First-principles data

r²SCAN+rVV10 run on Nd3Li6C [#139] (remark: 4f levels left out) finished: calculated E_gap = 0.00 eV
r²SCAN+rVV10 run on KZn4P3 [P4/mmm] finished: volume per atom = 19.6 Å3/atom [lab value: KZn4P3 (R-3m): volume 20.19 Å³/atom (200 K, diffraction)]
PBEsol, Reuss's bound at 300 K run on ScPtGe [Pnma] finished: Reuss-averaged bulk modulus at 300 K (PBEsol) = 128 GPa
r²SCAN+U run on MoNa3F6 [#14] finished: mass density = 3.53 g cm⁻³, formation energy ΔEcp relative to the most competing phases = -27 meV per atom
r2SCAN run on VNaK2O4 [#12] finished: volume per atom = 16.0 Å3/atom
r²SCAN+rVV10 run on TlPaSe3 [Pm-3m] finished: formation enthalpy = -1.15 eV/atom
r2SCAN run on Sn3RhCo2 [#65] finished: volume per atom = 17.6 Å3/atom
r2SCAN run on GaEuNaS3 [#12] finished: formation enthalpy = -1.48 eV/atom
r2SCAN run on Ba2ScOsO6 [P4/mmm] finished: formation enthalpy = -2.75 eV/atom
r²SCAN+U run on MoHfCa2O6 [#14] finished: calculated E_gap = 1.41 eV
PBE run on Co3Na5H12 [#229] finished: net spin moment = 0.08 Bohr magnetons per atom
r2SCAN run on Cs5Zr2Br2F11 [I4/mmm] finished: formation enthalpy = -3.36 eV/atom
PBE run on BeCu2BS4 [#82] finished: net spin moment = 0.00 Bohr magnetons per atom
r2SCAN run on IrOsUSi2 [#129] finished: maximum atomic magnetic moment μ_max = 2.20 μB, μ0M = 0.00 T, absolute value of the spin polarization at EF = 0.0 %, min(E_non-FM) − EFM = -43 meV per magnetic atom
PBE run on FeMn2K2S4 [#21] finished: calculated E_gap = 0.62 eV
r²SCAN+U run on Cr2CoO7 [#63] finished: volume per atom = 16.3 Å3/atom